Simulation summary

Compound	Symmetry	Case	Functional	Remark	Result	observed
Cu2MoO4	Fddd	-	r2SCAN+U	-	enthalpy of formation -1.29 eV atom⁻¹	-
BaCaGa4O8	P-31m	-	r2SCAN meta-GGA	-	crystal density 5.05 g/cm³; energy relative to competing phases -4 meV per atom; cohesive energy 5.16 eV atom⁻¹	-
LaCrSbO6	Cc	temperature: 300	Boltzmann equation in the hybrid HSE06	without scattering by spins	average lattice thermal conductivity at 300 K from the Boltzmann transport equation (HSE06) 4.25 W/(m K); HSE06 Boltzmann-transport lattice thermal conductivity κl along the poorest-conducting direction at 300 K 3.76 W/(m K); κL,max/κL,min at 300 K (HSE06, BTE) 1.23	-
LaIrO4	P21/c	-	r2SCAN meta-GGA	-	V/N 13.3 A^3/atom	-
Fe2CoB2	Cmmm	-	r2SCAN meta-GGA	-	⟨ε2^inter⟩ (λ = 800–2500 nm) 29.7; volume-normalized absorption cross-section of a small spherical particle in water, averaged over λ = 700–1350 nm 7.2 μm² per μm³; volume-normalized absorption cross-section of a small spherical particle in water, averaged over λ = 400–700 nm 14.9 μm² per μm³	-
Pd2Se3	Pbcn	-	r2SCAN+rVV10	-	V/N 19.5 A^3/atom	-
ordered MgTe0.75Se0.25	P-4m2	-	r2SCAN meta-GGA	-	ε_inf 4.83	-
MgGaAlS4	I-4	gap: HSE06	the Bethe-Salpeter equation (on r2SCAN's bands)	-	S1 exciton binding energy (BSE) 0.349 eV; first bright exciton energy above S1 0.000 meV; offset above S1 of the lowest singlet exciton that is not optically dark 0.000 meV; total oscillator strength density of the lowest-lying bright exciton 1.90 per nm³; f_osc (first bright exciton, optimal polarization) 5.7 per nm³	-
Zn2TiO4	C2/m	-	HSE06 hybrid DFT	-	calculated bandgap energy 3.98 eV	Zn2TiO4 (cubic inverse spinel, Fd-3m): optical gap = 3.56 eV (direct Tauc plot, phase assigned within multiphase powder, diffuse reflectance Tauc plot)
BiPtS	P213	-	r2SCAN meta-GGA	-	bulk modulus B0 105 GPa	-
Rb3GaO3	C2/m	-	r2SCANh	-	calculated bandgap energy 3.97 eV	-
β-MnO2	-	-	r2SCAN+U, at 300 K with vibrations	-	finite-temperature volume V at 300 K (r²SCAN+U, vibrations included) 9.33 A^3/atom	volume = 9.26 Å³/atom (diffraction)
SrAlGe	P-6m2	-	r2SCAN meta-GGA	-	current spin polarisation (positive for majority spin) 0.00 %; minimum plasma frequency over all directions 3.40 eV; largest plasma energy ħω_p along any direction 4.36 eV; ρ × λ 19.6 10⁻¹⁶ Ω m²; minimum ρλ over the transport axes 17.3 10⁻¹⁶ Ω m²; ρλ along the worst axis 26.7 10⁻¹⁶ Ω m²	-
ZrSi2-type LuGe2	-	(021) facet	r2SCAN meta-GGA	-	surface energy 1.07 J/m2	-
LiMg3Ga3	C2/m	(001) surface	r2SCAN meta-GGA	-	vacuum work function 3.70 eV	-
ordered CdTe0.75S0.25	Pmm2	-	HSE06 hybrid DFT	-	calculated bandgap energy 1.35 eV	-